{"formula": "ordered PbSe0.5Te0.5", "sg": "Fd-3m, No. 227", "xc": "GW (G0W0@r²SCAN)", "theoretical band gap [eV]": 0.92, "measured": "PbSe0.5Te0.5 (alloy, Fm-3m): band gap 0.3 eV (300 K, optical gap)"}
{"formula": "BaLaNiO6Sb", "sg": "Cm, No. 8", "case": "at 2 GPa", "xc": "PBE0-1/3", "theoretical band gap [eV]": 5.88}
{"formula": "K2BaPtO4", "sg": "I-4m2", "case": "+2% biaxial strain in the (001) plane", "xc": "DFT-PBEsol", "theoretical band gap [eV]": 0.00}
{"formula": "Na5NpO6", "sg": "C2/m", "case": "+2.25% biaxial strain in the (100) plane", "xc": "DD-RSH-CAM", "theoretical band gap [eV]": 5.64}
{"formula": "HgPb2S5Sn2", "sg": "Cm, No. 8", "case": "+1% biaxial strain in the (001) plane", "xc": "SCAN+rVV10", "theoretical band gap [eV]": 0.73}
{"formula": "MnO6Sr2W", "sg": "P21/c, No. 14", "case": "+1.6% biaxial strain in the (100) plane", "xc": "PBEsol0", "remark": "not the ground state", "theoretical band gap [eV]": 3.38}
{"formula": "ordered Cd0.5Zn0.5Se0.875Te0.125", "sg": "Pmm2, No. 25", "case": "+1.5% shear strain between [001] and [100]", "xc": "DFT-HSE06", "theoretical band gap [eV]": 1.60}
{"formula": "Cl6PbSr", "sg": "R-3m, No. 166", "xc": "HSE06+D3", "theoretical band gap [eV]": 2.25}
{"formula": "β-GeS2", "sg": "P21/c", "xc": "rVV10", "theoretical band gap [eV]": 2.01, "measured": "GeS2 (amorphous): optical gap 3.07 eV"}
{"formula": "mu-Co6Nb7", "xc": "DFT-HSE06", "theoretical band gap [eV]": 0.00}
{"formula": "C50H60N4S2", "sg": "P-1", "case": "at 4 GPa", "xc": "SCC-DFTB+LJ (tight binding)", "theoretical band gap [eV]": 0.83}
{"formula": "Al2Ti", "sg": "Cmmm, No. 65", "case": "at 4.5 GPa", "xc": "DFT-HSE06", "theoretical band gap [eV]": 0.00}
{"formula": "brookite (titanium(IV) oxide)", "case": "+1.8% shear strain between [001] and [100]", "xc": "DFT-HSE06", "theoretical band gap [eV]": 3.79, "measured": "unstrained TiO2 (brookite, Pbca): band gap 3.0 eV"}
{"formula": "AgAlO8SSe", "sg": "C2/m, No. 12", "case": "C2/m order with 0% unlike pairs", "xc": "DFT-HSE06", "theoretical band gap [eV]": 4.50}
{"formula": "Y2Sn", "sg": "P4/nmm", "xc": "DFT-r2SCAN", "theoretical band gap [eV]": 0.00}
{"formula": "MgSn2O3", "sg": "P4mm", "xc": "DFT (LDA)", "theoretical band gap [eV]": 1.38}
{"formula": "ordered NbPtGe0.5Si0.5", "sg": "Pmc21, No. 26", "xc": "LAK", "theoretical band gap [eV]": 0.00}
{"formula": "C8H26Al2N4", "sg": "P-1, No. 2", "case": "at 4.5 GPa", "xc": "HSE06+D3(BJ)", "theoretical band gap [eV]": 5.15}
{"formula": "AuCu2Te6", "sg": "P-31m, No. 162", "xc": "DFT-HSE06", "theoretical band gap [eV]": 0.00}
{"formula": "ScAsS2", "sg": "C2/c", "xc": "DFT (LDA)", "theoretical band gap [eV]": 0.00}
{"formula": "ordered SnSe0.5Te0.5", "sg": "Pmn21, No. 31", "xc": "GW (G0W0@PBEsol)", "theoretical band gap [eV]": 0.66}
{"formula": "Ag3Au4CdIn", "sg": "P-1, No. 2", "case": "P-1 order with 67% unlike pairs", "xc": "HSEsol", "theoretical band gap [eV]": 0.00}
{"formula": "Co2Hf2InIr2Pb", "sg": "P-4m2, No. 115", "case": "on the lattice of Hf2Ir2Co2InGa", "xc": "DFT-r2SCAN", "theoretical band gap [eV]": 0.00}
{"formula": "Ta2S5", "sg": "Cmmm", "xc": "DFT-HSE06", "theoretical band gap [eV]": 0.00}
{"formula": "elemental selenium (Se)", "sg": "C2221, No. 20", "case": "-1% uniaxial strain along [010]", "xc": "HSE12", "theoretical band gap [eV]": 1.89, "measured": "unstrained Se (hexagonal tellurium structure): band gap 1.8 eV (298 K)"}
{"formula": "AsB2Sb", "sg": "R3m, No. 160", "xc": "DFT-HSE06", "theoretical band gap [eV]": 1.21}
{"formula": "AlIn5P5Sb", "sg": "P3m1, No. 156", "case": "+1% uniaxial strain along [1-100]", "xc": "vdW-DF2", "theoretical band gap [eV]": 0.00}
{"formula": "NbCu4", "sg": "R-3m", "xc": "DFT-HSE06", "theoretical band gap [eV]": 0.00}
{"formula": "ordered Ge2ZnO2Br1.5Cl0.5", "sg": "P1, No. 1", "xc": "evGW0@r²SCAN", "theoretical band gap [eV]": 3.74}
{"formula": "LiHgBi", "sg": "Cmcm", "xc": "DFT-HSE06", "theoretical band gap [eV]": 0.00}
{"formula": "AlC2HgNb4", "sg": "P-6m2, No. 187", "xc": "MN15-L", "theoretical band gap [eV]": 0.00}
{"formula": "Pb2MgSnS4", "sg": "Pmm2", "xc": "DFT-HSE06", "theoretical band gap [eV]": 0.00}